First-principles data

Task: estimate the DFT (PBEsol) result for cubic MgIrAgAl in F-43m (on the lattice of MgIrRhAl) (remark: without LO-TO splitting).
Answer: highest optical phonon frequency at Γ 358 1/cm

Q: What does SevenNet-0 (machine-learned potential) give for trigonal LiAu$_{2}$ZnAl in P3m1?
A: The mean atomic volume is 17.7 Å³/atom.

Task: estimate the MACE-MPA-0 (machine-learned potential) result for orthorhombic VPd in Pmma.
Answer: mean atomic volume 14.3 Å³/atom

Q: What does r2SCAN+D3(BJ) give for rhombohedral H$_{6}$O$_{2}$ICl in R3m (-2% biaxial strain in the (0001) plane)?
A: The theoretical minimum direct band gap is 5.071 eV.

Q: What does PET-OMat-S (machine-learned potential) give for V7Ir in I4/mmm?
A: The mean atomic volume is 13.4 Å³/atom.

Task: estimate the DFT-LDA result for TaPtAl in F-43m.
Answer: B$_{0}$ 196 GPa

Task: estimate the DFT (PBEsol) result for thortveitite-type Cd$_{2}$V$_{2}$O$_{7}$.
Answer: polycrystalline shear modulus in the Voigt-Reuss-Hill approximation 27.97 GPa, modulus of elasticity (Hill average) 76.32 GPa, ν$_{H}$ 0.364, longitudinal sound speed in the polycrystalline material 5.271 km/s, v$_{t}$ (polycrystal) 2.436 km/s and Debye temperature derived from elastic moduli 338.6 K

Q: What does DFT (r2SCAN) give for trigonal ScAlN$_{2}$ in P3m1 (at 7.5 GPa)?
A: The mean atomic volume is 11.9 Å³/atom.

Task: estimate the SCAN+rVV10 result for A15 Nb$_{3}$Rh.
Answer: mean atomic volume 16.8 Å³/atom
As measured, it has a volume of 16.73 Å³/atom (diffraction).

Q: What does optB88-vdW give for Ba3Hf2S7 in I4/mmm?
A: The electron effective mass is 0.26 m_0.

Task: estimate the DFT (r2SCAN) result for cubic Ba$_{2}$P in Fm-3m.
Answer: electronic DOS in a window of about ±0.2 eV centered on the Fermi energy 0.611 states/eV per atom, ⟨v$_{F}$⟩ 3.981 10⁵ m/s, polycrystalline shear modulus in the Voigt-Reuss-Hill approximation 13.19 GPa, modulus of elasticity (Hill average) 34.79 GPa, C$_{11}$ 65.54 GPa and C$_{12}$ 15.28 GPa

Task: estimate the SCAN result for orthorhombic W$_{3}$RhAl$_{4}$ in Cmmm.
Answer: electronic DOS in a window of about ±0.2 eV centered on the Fermi energy 0.455 states/eV per atom

Task: estimate the optB88-vdW result for tetragonal SrRhZn in P4/nmm.
Answer: electronic DOS in a window of about ±0.2 eV centered on the Fermi energy 0.510 states/eV per atom

Task: estimate the DD-r2SCANH result for Sc2In2AlN5 in R3m (at 2 GPa).
Answer: theoretical bandgap 3.13 eV

Q: What does GFN1-xTB (tight binding) give for trigonal TiSi$_{4}$C$_{5}$ in P3m1?
A: The electron effective mass is 2.23 m_0.

Q: What does r2SCAN+D4 give for Al3InO4Cl4 in Fmm2 (remark: doubtful: it includes the strain energy of another functional's geometry)?
A: The E$_{mix}$ (ref. InOCl and AlOCl, both Pmmn) is 41.71 meV atom⁻¹.

Q: What does MACE-MPA-0 (machine-learned potential) give for hexagonal KTlGe in P-6m2?
A: The polycrystalline shear modulus in the Voigt-Reuss-Hill approximation is 9.02 GPa, the modulus of elasticity (Hill average) is 23.21 GPa, the C$_{11}$ is 42.58 GPa, the C$_{12}$ is 23.26 GPa, the C$_{13}$ is 6.56 GPa and the C$_{33}$ is 21.84 GPa.

Q: What does N12 give for rhombohedral Ti$_{3}$Mo$_{3}$RhCu in R3?
A: The mean atomic volume is 14.9 Å³/atom.

Q: What does DFT (r2SCAN) give for trigonal Y$_{2}$CF$_{2}$ in P-3m1?
A: The heat of formation is -2.74 eV atom⁻¹.

Task: estimate the HSE12s result for orthorhombic Cu$_{2}$GeSe$_{3}$ in Imm2 (+1% biaxial strain in the (010) plane) (remark: doubtful).
Answer: theoretical bandgap 0.29 eV
Experimentally, unstrained Cu2GeSe3 (Imm2) has a band gap of 0.78 eV.

Q: What does MS-B86bl give for tetragonal InGa$_{2}$AsBi$_{2}$ in I-4m2 (on the lattice of InGa2AsSb2)?
A: The electronic DOS in a window of about ±0.2 eV centered on the Fermi energy is 0.085 states/eV per atom.

Task: estimate the DFT-LDA result for cubic HfIr$_{2}$In in Fm-3m.
Answer: mean atomic volume 16.4 Å³/atom

Task: estimate the hybrid DFT (HSE06) result for trigonal Ni$_{2}$Ga$_{2}$Sn in P-3m1.
Answer: mean atomic volume 15.2 Å³/atom

Task: estimate the DFT (PBEsol) result for monoclinic K$_{2}$NaInI$_{4}$ in P2/m (remark: without LO-TO splitting).
Answer: highest optical phonon frequency at Γ 132 1/cm